Simulation summary

Cu2La2Sb2N (space group I4/mmm); r²SCAN; formation energy per atom: -0.63 eV/atom
Mg2SnPbPAs3 (space group P1, #1); HSE06; lattice constant a: 6.053 Å; length of lattice vector b: 6.097 Å; lattice parameter c: 7.363 Å; ρ: 4.730 g/cm³; mean nearest-neighbor separation: 2.576 Å
BeCN2 (space group I-4m2), -2% uniaxial strain along [001]; HSE06; calculated minimum vertical band gap: 5.551 eV
NaSr2InI2Br4 (space group P1, #1); HSE06; calculated minimum vertical band gap: 4.183 eV
cubic BaTiO3; HSE06; volume: 12.6 Å³ per atom; vs measured: volume 12.87 Å³/atom (diffraction)
In2AlN3 (space group P-3m1, #164), -0.8% biaxial strain parallel to (0001); SG4; volume: 11.0 Å³ per atom
L10 FePt; PBEsol (remark: without LO-TO splitting); ω_max(Γ): 240 cm-1
Ca3Pt4Zn (space group I4/mmm, #139); HSE12s; volume: 18.9 Å³ per atom
GeSi2 (space group I41/amd), at 1 GPa; PBEsol; softest optical mode frequency at q = 0 (negative if unstable): 93.51 cm-1; direction-averaged lattice contribution to the thermal conductivity at 300 K: 58.15 W m-1 K-1; in-plane (⊥ c) lattice thermal conductivity at 300 K: 64.57 W m-1 K-1; directionally averaged lattice thermal conductivity at 300 K without isotope scattering: 66.21 W m-1 K-1
ReIr5 (space group Cmmm), +1.5% biaxial strain in the (001) plane; r²SCAN; longest Ir–neighbour distance in the first coordination sphere: 2.874 Å; ε_⊥ (normal to the (001) plane): -1.184 %
Ac4N2TeSeI2 (space group Cm, #8); mBEEF; electron effective mass m*: 0.45 m_e
MgZn2Cd3Se3Te3 (space group Cm, #8); PET-MAD-S 1.6 (machine-learned potential); K_0: 43 GPa